HISS predicts that orthorhombic CuRuY [Imma] (+2% biaxial strain in the (001) plane) has a DOS within ~0.2 eV of EF of 0.454 states/eV per atom, an E_strained − E_unstrained of 8.300 meV per atom and an average in-plane stress (tensile positive) of 3.875 GPa.
GGA-PBEsol predicts that tetragonal Co₂RuV [P4/mmm] has a compression modulus of 286 GPa.
GGA-PBEsol gives tetragonal BaGeIr [P4/nmm] (+1.5% biaxial strain in the (001) plane) a DOS within ~0.2 eV of EF of 0.691 states/eV per atom and an average in-plane stress (tensile positive) of 1.507 GPa.
rigid-ion Morse (force field) predicts that NiSnO3 [R-3] (-1.5% uniaxial strain along [11-20]) has a lowest zone-center optical phonon frequency (negative if imaginary) of 147.4 cm-1.
DFT-LDA predicts that Ag5AlF8 [C2/m] (remark: doubtful) has a hole effective mass (harmonic mean over directions) of 2.548 mₑ.
HSE predicts that Ni5Sn [C2/m] has a lowest zone-center optical phonon frequency (negative if imaginary) of 115.4 cm-1.
r²SCAN predicts that monoclinic As₃BeCdSbSn₂ [Cm] (-1.2% biaxial strain in the (001) plane) has a lowest zone-center optical phonon frequency (negative if imaginary) of 54.40 cm-1.
r²SCAN predicts that tetragonal ordered In₀.₅Ga₀.₂₅Al₀.₂₅P [P4̄m2] (remark: without LO-TO splitting) has an ω_max(Γ) of 431 cm-1.
vdW-DF3-opt2 gives orthorhombic CuGaPt₂ [Fmmm] an atomic volume of 14.0 Å³/atom.
As measured, AgGaO2 (delafossite, R-3m) has a bulk modulus of 172 GPa (powder, high-pressure X-ray diffraction). PET-OMAD-S (machine-learned potential) gives monoclinic AgGaO₂ (silver gallium oxide) [C2/m] a compression modulus of 148 GPa.
vdW-DF2 predicts that orthorhombic Ge₂PdRuSr [F222] has a calculated band gap Eg of 0.00 eV.
PET-MAD-S 1.6 (machine-learned potential) gives rhombohedral AlCNb₂ [R3̄m] (+3% biaxial strain in the (0001) plane, other dimensions held) a lowest zone-center optical phonon frequency (negative if imaginary) of 162.2 cm-1.
rMGGAC predicts that PdAgZnIn [F-43m] has a calculated band gap Eg of 0.00 eV.
GGA-PBEsol gives rhombohedral C₂MoV [R3m] an electrical resistivity at 300 K of 20.2 μΩ-cm.
SOGGA predicts that tetragonal Pd₄TiW [P4/mmm] has a calculated band gap Eg of 0.00 eV.
In the lab, Mg0.5Zn0.5O (alloy) shows a band gap of 4.5 eV (film, metastable solid solution). evGW0@r²SCAN predicts that MgZnO2 [R3m] (+3.6% biaxial strain in the (10-10) plane) has a calculated band gap Eg of 3.70 eV.